{"formula": "tetragonal Nb4HfBa3O15(001)", "sg": "P4bm", "xc": "r²SCAN", "surface energy σ [J/m2]": 0.84}
{"formula": "monoclinic Cu3PSe2S2", "sg": "C2", "xc": "DD-RSH-CAM with spin-orbit coupling", "calculated band gap Eg [eV]": 1.69}
{"formula": "NbW2B3", "sg": "Cmcm", "case": "dilute Cu solute", "xc": "r²SCAN", "enthalpy of dissolution per Cu atom [eV]": 1.38, "Cu solution enthalpy at saturation [eV]": 1.38, "Cu-induced volume change per dopant atom [Å^3]": -3.7, "heat of solution at saturation minus that from the element [eV]": 0.00}
{"formula": "orthorhombic CdHg2TeSe2(110)", "sg": "Cmc2_1", "xc": "r2SCAN+rVV10", "surface energy σ [J/m2]": 0.29}
{"formula": "orthorhombic Hf2ScCN2", "sg": "Pmma", "xc": "r²SCAN", "atomic volume [Å³/atom]": 11.8}
{"formula": "cubic Sc5La3O12(100)", "sg": "Ia-3d", "xc": "r²SCAN", "surface energy σ [J/m2]": 1.31}
{"formula": "Sc5Ir4Ga", "sg": "Cmmm", "case": "(010) surface", "xc": "r²SCAN", "surface energy σ [J/m2]": 1.76}
{"formula": "tetragonal CuLiP2N4", "sg": "I-4", "xc": "r²SCAN", "formation energy [eV per atom]": -0.62}
{"formula": "otavite (CdCO3)", "sg": "R-3c", "xc": "r²SCAN", "bulk modulus [GPa]": 106, "experiment": "bulk modulus 97 GPa (calcite structure, powder, 300 K, high-pressure energy-dispersive XRD)"}
{"formula": "orthorhombic AlF3", "sg": "Cmcm", "xc": "r²SCAN", "magnetization M [μB per atom]": 0.00}
{"formula": "tetragonal Ag2Pt3Ni2", "sg": "I4/mmm", "xc": "r²SCAN", "atomic volume [Å³/atom]": 14.5}
{"formula": "trigonal RuTiBiO6", "sg": "P312", "xc": "HSE", "calculated minimum direct energy gap [eV]": 1.67, "calculated electronic band gap Eg with SOC included [eV]": 1.35}
{"formula": "tetragonal AlInCu2Te4", "sg": "I-4", "xc": "r2SCAN+rVV10", "magnetization M [μB per atom]": 0.00}
{"formula": "Cu2SiTe3", "sg": "Cc", "xc": "r2SCAN+rVV10", "bulk modulus [GPa]": 62}
{"formula": "orthorhombic Ni3Ge2", "sg": "Pnma", "case": "H interstitial", "xc": "r²SCAN", "binding energy of a single interstitial H atom [eV]": -0.50, "ΔV_rel(H_i) [Å^3]": 3.5, "change in the cell's net magnetic moment due to a single hydrogen interstitial [μ_B]": 0.00}
{"formula": "monoclinic CuPt14Ge(11-1)", "sg": "P2/m", "xc": "r²SCAN", "surface energy σ [J/m2]": 1.78}
{"formula": "Y4N2Te3", "sg": "Pnma", "xc": "r²SCAN", "magnetization M [μB per atom]": 0.00}
{"formula": "tetragonal PtNiTa", "sg": "I4mm", "case": "neutral Ni vacancy defect", "xc": "r²SCAN", "vacancy-induced change in total magnetic moment [μ_B]": 0.00}
{"formula": "RbPt2IrSe6", "sg": "C2/m", "xc": "r2SCAN+rVV10", "ρ_calc [g cm⁻³]": 7.79, "formation energy ΔEcp relative to the most competing phases [meV per atom]": 44, "cohesive energy (E_coh) [eV per atom]": 4.24, "N(EF) [per eV per atom]": 0.48}
{"formula": "trigonal Ti4Hf15C16As4(0001)", "sg": "P-3m1", "xc": "r2SCAN+rVV10", "surface energy σ [J/m2]": 0.14}
{"formula": "monoclinic Fe13O20", "sg": "P2_1/c", "xc": "r²SCAN", "magnetization M [μB per atom]": 0.00}
{"formula": "AgPb4V3O12", "sg": "P-3", "case": "(11-20) surface, slab: large", "xc": "the study of adsorption in HSE06 (starting from r2SCAN's structures)", "ΔE_ads(OH) at the HSE06 level [eV]": 1.67}
{"formula": "monoclinic Zr24Na11N36(021)", "sg": "Cm", "xc": "r²SCAN", "surface energy σ [J/m2]": 1.59}
{"formula": "VMoO5", "sg": "P4/n", "case": "neutral Mo vacancy, Mo-rich", "xc": "r2SCAN+rVV10", "E_f [eV]": 7.34}